Relaxed structures from a DFT study of Ge (Fd-3m) with V on 3.12% of the Ge sites (1.4×10²¹ cm⁻³); periodic array of neutral dopants, at the undoped r2SCAN lattice

They can include metastable forms, forms that only their symmetry keeps from distorting, and reference structures, such as a clean host or a free molecule. Many lattices were held, and may come from another functional.

A doped cell (Ge31V, net moment 2.1 μB), relaxed in r2SCAN on the undoped crystal's lattice:
{"group": "I-43m", "cell": {"a": 11.353}, "sites": [["Ge", "6b", 0, 0, 0.5], ["Ge", "8c", 0.1256, 0.1256, 0.8744], ["Ge", "24g", 0.0017, 0.2506, 0.7494], ["Ge", "24g", 0.1244, 0.1244, 0.3747], ["V", "2a", 0, 0, 0]]}
